Calculations on LaPuSn [I4/mmm] with DFT (PBE) yield an energy of formation of -0.51 eV/atom.
Calculations on monoclinic Ba2PbTeO6 [C2/m] with hybrid DFT (HSE06) yield an energy of formation of -1.92 eV/atom.
Calculations on tetragonal CaIr2Be2 [P4/nmm] with DFT (r2SCAN) yield a volume of 14.7 Å³/atom.
With DFT (r2SCAN), we obtain for SrTcRhSi2 [P4/nmm] (remark: the magnetic order is undecided) a net moment of 0.19 μB/atom.
Calculations on monoclinic RhSbP [P21/c] with DFT (r2SCAN) yield a volume of 18.5 Å³/atom.
With hybrid DFT (HSE06), we obtain for monoclinic Rb7Br9 [P2/m] a calculated least direct gap of 3.17 eV.
With r2SCAN+D4, we obtain for Bi2Ge2PoTe4 [P3m1] a volume of 32.2 Å³/atom.
Calculations on orthorhombic Co3F8 [Cmmm] with spin-polarised G0W0 from HSE06 yield a margin from the conduction edge up to the lowest empty d level by G0W0 from HSE06 of 0.00 eV.
Calculations on trigonal LaRh2O6 [P-31m] with DFT (r2SCAN) yield a volume of 13.3 Å³/atom.
With hybrid DFT (HSE06), we obtain for SrAg2O4 [I41/a] a calculated least direct gap of 2.58 eV.
Calculations on trigonal Zr2TiSe2S4 [P-3m1] with hybrid DFT (HSE06) yield a calculated band gap of 0.44 eV.
Experiment gives NaBH4 (Fm-3m) a formation enthalpy of -188.6 kJ/mol (298 K). Calculations on α-NaBH4 [F-43m] with DFT (PBE) yield an energy of formation of -0.32 eV/atom.
As measured, K5Te3 (I4/m) has a volume of 38.71 Å³/atom (diffraction). Calculations on K5Te3 [I4/mcm] with DFT (PBE) yield a volume of 42.1 Å³/atom.
In experiments on CuI (F-43m), the density is 5.6 g/cm³. Calculations on orthorhombic CuI [Pmm2] with vdW-DF-cx yield a density of 6.02 g/cm³ and an energy above competing phases of 102 meV/atom.
With DFT (r2SCAN), we obtain for orthorhombic LiOsO2F2 [P21212] a volume of 10.6 Å³/atom.
Calculations on orthorhombic SrMnO2 [Cmcm] with r2SCAN+rVV10 yield a calculated band gap of 0.00 eV.